According to DFT (r2SCAN), B6N5P (space group Cm) (-1% biaxial strain in the (010) plane) has a maximum first-shell bond length around phosphorus of 1.830 angstrom and a strain component in the direction normal to (010) of 0.254 %.
According to DFT-PBE, the magnesium mercury zinc telluride MgHgZn3Te5 (space group R3m, no. 160) has a theoretical density of 5.510 g/cm3, a mean distance to the closest neighbouring atom of 2.710 angstrom, an a-axis lattice constant of 4.477 angstrom, a c-axis length of 55.15 angstrom and a Te-site bond length averaged over the 4 nearest neighbours of 2.749 angstrom.
At the DFT-PBEsol level, HgPtSeTe (space group P4/mmm, no. 123) shows a mean atomic volume of 21.8 Å3/atom.
According to WC, intermetallic Li2HgBi (space group F-43m, no. 216) has an electronic density of states near the Fermi level (within about 0.2 eV) of 0.596 states/eV per atom and an average Fermi velocity of 5.115 10⁵ m/s.
At the DFT-PBEsol level, La5Sn3 (space group P63/mcm) shows an electronic density of states near the Fermi level (within about 0.4 eV) of 1.147 states/eV per atom.
According to MACE-MPA-0 (machine-learned potential), Mo5Cr2 (space group Fmmm) has a minimum optical phonon frequency ω_min at the Γ point (imaginary modes negative) of 67.23 cm^-1.
At the DFT (r2SCAN) level, YPtSb (space group F-43m) shows a calculated direct band gap of 0.444 eV. As measured, it has a band gap of 0.16 eV (high-temperature resistivity).
At the DFT (r2SCAN) level, the hafnium titanium vanadium oxide HfTiV2O8 (space group C222, no. 21) shows a magnetization M of 0.17 μB per atom.
At the DFT (r2SCAN) level, SRO (space group Cmcm, no. 63) shows an electronic density of states near the Fermi level (within about 0.2 eV) of 0.590 states/eV per atom and an energy per atom referenced to the I4/mcm structure of 87.76 meV atom⁻¹.
According to DFT-PBE, CdIn2Te4 (space group P1) has an energy per atom referenced to the I-4 atomic arrangement of 11.09 meV atom⁻¹.
According to DFT-PBE, the manganese bismuth chloride Mn2BiCl (space group P3m1, no. 156) (remark: doubtful: the gap is so narrow that the bands may be inverted) has an electron effective mass of 0.26 m₀.
According to optB88-vdW, TaCrN2 (space group P4/mmm) has a magnetization M of 0.60 μB per atom.
At the DFT-PBEsol level, rubidium tetrafluoroferrate(III) (space group P4/mmm, no. 123) (+2% biaxial strain in the (001) plane) shows a magnetization M of 0.00 μB per atom.
According to PET-OMat-S (machine-learned potential), intermetallic Co2RuAl (space group Fm-3m, no. 225) has a bulk modulus B of 186 GPa.
At the LDA (VWN) level, NbMoS4 (space group P-6m2) shows an electronic density of states near the Fermi level (within about 0.2 eV) of 0.433 states/eV per atom.
At the DFT-PBEsol level, titanium orthosilicate (space group P21/c, no. 14) (on the lattice of GeSiO4) shows a mean distance to the closest neighbouring atom of 1.774 angstrom and a Ti-site bond length averaged over the 6 nearest neighbours of 1.912 angstrom.
At the DFT-PBEsol level, titanium dioxide (space group P6222, no. 180) (remark: without LO-TO splitting) shows a highest-frequency Γ mode without LO–TO splitting of 975 cm^-1. In experiments on TiO2 (rutile, P42/mnm), the highest zone-centre phonon is 826 cm⁻¹ (Raman-active B2g mode).
At the Stillinger-Weber (force field) level, ordered ZnS0.5Se0.5 (space group P3m1, no. 156) (P3m1 order with 25% unlike pairs) shows a relative energy vs. the P3m1 ordering with 38% heteroatomic pairs of -1.093 meV atom⁻¹.
At the DFT-PBEsol level, alpha-quartz germanium dioxide shows a static k value of 6.4. When GeO2 (P42/mnm) is measured, the static permittivity is 14.5 (single crystal, in the basal plane, infrared reflectance).
According to PBE+D3(BJ), Mo2Nb2Se5Te3 (space group Pm, no. 6) (+0.8% uniaxial strain along [001]) has a mean atomic volume of 22.2 Å3/atom.
According to DFT-PBEsol, NaLaZr2O6 (space group I-42m) has a mean atomic volume of 13.4 Å3/atom.
According to DFT-PBEsol, the vanadium tantalum germanide VTaGe4 (space group Pmc21, no. 26) has a mean atomic volume of 15.8 Å3/atom.
According to DFT-PBE, half-Heusler BiNiGd has a magnetization M of 2.33 μB per atom.
At the DFT (r2SCAN) level, NbTaAsP (space group Imm2, no. 44) (+1.6% uniaxial strain along [010], other dimensions held) shows an electronic density of states near the Fermi level (within about 0.2 eV) of 0.137 states/eV per atom, an E(ε) − E(0) of 4.103 meV atom⁻¹ and a uniaxial stress (+ tensile, − compressive) of 5.037 GPa.